{"compound": "PbCdSiTe4", "space_group": "R3m", "method": "SevenNet-l3i5 (machine-learned potential)", "elastic constant C44 [GPa]": 7.34, "Voigt-Reuss-Hill Poisson ratio ν_VRH": 0.369, "isotropic aggregate VP [km/s]": 2.725, "speed of sound (shear waves, polycrystal) [km/s]": 1.240, "Debye temperature derived from elastic moduli [K]": 133.2}
{"compound": "YAg2GaH8", "space_group": "I-4", "method": "PET-MAD-S 1.6 (machine-learned potential)", "elastic constant C44 [GPa]": 17.03, "Voigt-Reuss-Hill Poisson ratio ν_VRH": 0.354, "isotropic aggregate VP [km/s]": 3.786, "speed of sound (shear waves, polycrystal) [km/s]": 1.799, "Debye temperature derived from elastic moduli [K]": 274.8}
{"compound": "cubic NbN", "method": "AM05", "elastic constant C44 [GPa]": 78.71, "Voigt-Reuss-Hill Poisson ratio ν_VRH": 0.320, "isotropic aggregate VP [km/s]": 7.896, "speed of sound (shear waves, polycrystal) [km/s]": 4.063, "Debye temperature derived from elastic moduli [K]": 615.0, "experiment": "C44 = 117 GPa (295 K, neutron scattering), Poisson's ratio = 0.26 (sound velocity), Debye temperature = 363 K (calorimetric, heat capacity); NbN (hexagonal epsilon-NbN, P63/mmc): longitudinal speed of sound = 8.77 km/s (ceramic, 300 K, ultrasonic interferometry), transverse speed of sound = 4.91 km/s (ceramic, 300 K, ultrasonic interferometry)"}
{"compound": "CdHg4S5", "space_group": "R3m", "method": "SevenNet-0 (machine-learned potential)", "elastic constant C44 [GPa]": 7.15}
{"compound": "Mg2HfGeO6", "space_group": "R3", "method": "MACE-MPA-0 (machine-learned potential)", "elastic constant C44 [GPa]": 83.53, "Voigt-Reuss-Hill Poisson ratio ν_VRH": 0.267, "isotropic aggregate VP [km/s]": 6.545, "speed of sound (shear waves, polycrystal) [km/s]": 3.691, "Debye temperature derived from elastic moduli [K]": 553.0}
{"compound": "Ti3W2Si3", "space_group": "P63/mcm", "method": "MACE-MPA-0 (machine-learned potential)", "elastic constant C44 [GPa]": 73.96}
{"compound": "Ba2ZrSnO6", "space_group": "P4/mmm", "method": "SevenNet-l3i5 (machine-learned potential)", "elastic constant C44 [GPa]": 84.89}
{"compound": "Al4P2AsSb", "space_group": "P-42m", "method": "SevenNet-0 (machine-learned potential)", "elastic constant C44 [GPa]": 38.92, "Voigt-Reuss-Hill Poisson ratio ν_VRH": 0.317, "HV (empirical estimate) [GPa]": 4.715, "isotropic aggregate VP [km/s]": 5.969, "speed of sound (shear waves, polycrystal) [km/s]": 3.091, "Debye temperature derived from elastic moduli [K]": 360.8}
{"compound": "PtS2", "space_group": "P-3m1", "method": "LDA", "elastic constant C44 [GPa]": 68.02, "Voigt-Reuss-Hill Poisson ratio ν_VRH": 0.208}
{"compound": "Sn3TeSe3S2", "space_group": "R3", "method": "PET-OMAD-S (machine-learned potential)", "elastic constant C44 [GPa]": 8.03, "Voigt-Reuss-Hill Poisson ratio ν_VRH": 0.240, "isotropic aggregate VP [km/s]": 2.876, "speed of sound (shear waves, polycrystal) [km/s]": 1.681, "Debye temperature derived from elastic moduli [K]": 187.5}
{"compound": "Fe5Cu3", "space_group": "I4/mmm", "method": "EAM (force field)", "elastic constant C44 [GPa]": 72.92, "Voigt-Reuss-Hill Poisson ratio ν_VRH": 0.376, "isotropic aggregate VP [km/s]": 4.473, "speed of sound (shear waves, polycrystal) [km/s]": 1.995, "Debye temperature derived from elastic moduli [K]": 293.0}
{"compound": "TiZrC2", "space_group": "P4/mmm", "method": "PET-OMAD-S (machine-learned potential)", "elastic constant C44 [GPa]": 115.5, "Voigt-Reuss-Hill Poisson ratio ν_VRH": 0.233, "isotropic aggregate VP [km/s]": 8.379, "speed of sound (shear waves, polycrystal) [km/s]": 4.943, "Debye temperature derived from elastic moduli [K]": 724.3}
{"compound": "ScAu2NiO4", "space_group": "P-3m1", "method": "MACE-MPA-0 (machine-learned potential)", "remark": "not the ground state", "elastic constant C44 [GPa]": 33.63, "Voigt-Reuss-Hill Poisson ratio ν_VRH": 0.328, "isotropic aggregate VP [km/s]": 4.441, "speed of sound (shear waves, polycrystal) [km/s]": 2.245, "Debye temperature derived from elastic moduli [K]": 317.1}
{"compound": "In4PAsSb2", "space_group": "I-4", "method": "LDA", "elastic constant C44 [GPa]": 33.94, "Voigt-Reuss-Hill Poisson ratio ν_VRH": 0.298, "HV (empirical estimate) [GPa]": 3.848, "isotropic aggregate VP [km/s]": 3.958, "speed of sound (shear waves, polycrystal) [km/s]": 2.122, "Debye temperature derived from elastic moduli [K]": 227.9}
{"compound": "antiperovskite MgCo3C", "method": "GGA-PBEsol", "elastic constant C44 [GPa]": 102.7, "maximum spin magnetic moment on a single atom [μB]": 0.371, "Voigt-Reuss-Hill Poisson ratio ν_VRH": 0.260, "isotropic aggregate VP [km/s]": 7.518, "speed of sound (shear waves, polycrystal) [km/s]": 4.285, "Debye temperature derived from elastic moduli [K]": 650.2}
{"compound": "AgCuI2", "space_group": "P3m1", "method": "SevenNet-l3i5+D3(BJ) (machine-learned potential)", "elastic constant C44 [GPa]": 4.69}
{"compound": "ZrSSe", "space_group": "R3m", "system": "on the lattice of SnSSe", "method": "GGA-PBE", "remark": "doubtful: differences from other cells or methods may come from unequal k-meshes, smearings or other settings", "elastic constant C44 [GPa]": 20.24}
{"compound": "CdHgZn2Te4", "space_group": "R3m", "method": "PET-OMAD-S (machine-learned potential)", "elastic constant C44 [GPa]": 14.96}
{"compound": "Ir6PbGe", "space_group": "P-6m2", "method": "SevenNet-l3i5 (machine-learned potential)", "elastic constant C44 [GPa]": 3.97}
{"compound": "SnSi3", "space_group": "P-4m2", "method": "GFN1-xTB (tight binding)", "elastic constant C44 [GPa]": 38.40, "Voigt-Reuss-Hill Poisson ratio ν_VRH": 0.321, "HV (empirical estimate) [GPa]": 4.932, "isotropic aggregate VP [km/s]": 5.953, "speed of sound (shear waves, polycrystal) [km/s]": 3.057, "Debye temperature derived from elastic moduli [K]": 352.9}
{"compound": "wurtzite LiI", "method": "PET-OMAD-S (machine-learned potential)", "elastic constant C44 [GPa]": 3.38, "Voigt-Reuss-Hill Poisson ratio ν_VRH": 0.387, "isotropic aggregate VP [km/s]": 2.337, "speed of sound (shear waves, polycrystal) [km/s]": 1.003, "Debye temperature derived from elastic moduli [K]": 106.6, "experiment": "LiI (Fm-3m): Poisson's ratio = 0.264 (single crystal, 300 K); LiI (NaCl structure, Fm-3m): longitudinal speed of sound = 2.844 km/s (polycrystal, derived from elastic constants and density, VRH average), transverse speed of sound = 1.609 km/s (polycrystal, derived from elastic constants and density, VRH average); LiI (rocksalt, Fm-3m): Debye temperature = 178 K (from elastic constants, low-temperature limit)"}
{"compound": "Li2CdMn3O8", "space_group": "R-3m", "method": "MACE-MPA-0 (machine-learned potential)", "elastic constant C44 [GPa]": 24.75}
{"compound": "Pt3Pd3Sb2", "space_group": "I-4m2", "method": "MACE-MPA-0 (machine-learned potential)", "elastic constant C44 [GPa]": 41.14}
{"compound": "BNO4", "space_group": "I-4", "method": "SevenNet-l3i5+D3(BJ) (machine-learned potential)", "elastic constant C44 [GPa]": 142.4}